First-principles data

## Br2 Ge1 Li6 O4 (F-43m)
DFT-r2SCAN results
cell volume per atom: 13.6 Å3/atom

## Ag1 In2 Sr8 (C2/m)
DFT-r2SCAN results
cell volume per atom: 40.8 Å3/atom

## As1 Pd1 Pt14 (Amm2)
DFT-r2SCAN results
cell volume per atom: 15.5 Å3/atom

## CsFeZrSe3 (P21/m)
r2SCAN+rVV10 results
cell volume per atom: 27.4 Å3/atom

## Ac1 Bi1 O4 (P21/c)
DFT-r2SCAN results
cell volume per atom: 15.8 Å3/atom

## Co1 Pd2 Ti3 (P4/mmm)
DFT-r2SCAN results
cell volume per atom: 14.9 Å3/atom

## Ac1 Ga1 Se2 (P21/m)
r2SCAN+rVV10 results
cell volume per atom: 26.7 Å3/atom

## Cr1 K1 Mn1 Se3 (P21/m)
DFT-r2SCAN results
cell volume per atom: 24.7 Å3/atom

## Fr2 O3 Pu1 (Cmc21)
r2SCAN+U results
cell volume per atom: 25.0 Å3/atom

## Fe1 Pd2 (P-3m1)
DFT-r2SCAN results
cell volume per atom: 14.2 Å3/atom

## Co1 Pd1 V2 (P4/mmm)
DFT-r2SCAN results
cell volume per atom: 12.9 Å3/atom

## Ge3 Mg3 Ni2 (Cmcm)
DFT-r2SCAN results
cell volume per atom: 16.1 Å3/atom

## Na2FeAlSi4O12 (C2)
r2SCAN+U results
cell volume per atom: 10.4 Å3/atom

## Cr1 Rh4 (I4/mmm)
DFT-r2SCAN results
cell volume per atom: 13.6 Å3/atom

## In1 Rh1 U1 (P-62m)
DFT-r2SCAN results
cell volume per atom: 21.3 Å3/atom

## Bi1 In6 Sn1 (P4/mmm)
DFT-r2SCAN results
cell volume per atom: 27.5 Å3/atom

## O14 P2 Pb3 Po1 Zn3 (P321)
DFT-r2SCAN results
cell volume per atom: 14.1 Å3/atom

## C18H48GeSi4 (R3)
r2SCAN+rVV10 results
cell volume per atom: 8.8 Å3/atom

## Ba3 Ga2 Ge1 Si1 (Imm2)
DFT-r2SCAN results
cell volume per atom: 30.9 Å3/atom

## C10H6CrO5 (P-1)
r2SCAN+rVV10 results
cell volume per atom: 10.6 Å3/atom
expt.: volume = 11.36 Å³/atom (208 K, diffraction)

## Ca2 Cu2 Rh1 (Immm)
DFT-r2SCAN results
cell volume per atom: 19.5 Å3/atom

## As1 Cl6 Cs1 Na1 (P312)
r2SCAN+rVV10 results
cell volume per atom: 32.8 Å3/atom

## LaMg3Sb3 (R-3)
r2SCAN+rVV10 results
cell volume per atom: 30.8 Å3/atom

## C5H6N4O3 (P21/c)
r2SCAN+rVV10 results
cell volume per atom: 8.5 Å3/atom
expt.: volume = 8.87 Å³/atom (120 K, diffraction)